Simulation summary

half-Heusler LuNiSb [F-43m], under 4 GPa by DFT (LDA) => volume 18.4 Å³ per atom; vs observed: LuNiSb (F-43m) at ambient pressure: volume = 20.04 Å³/atom (diffraction)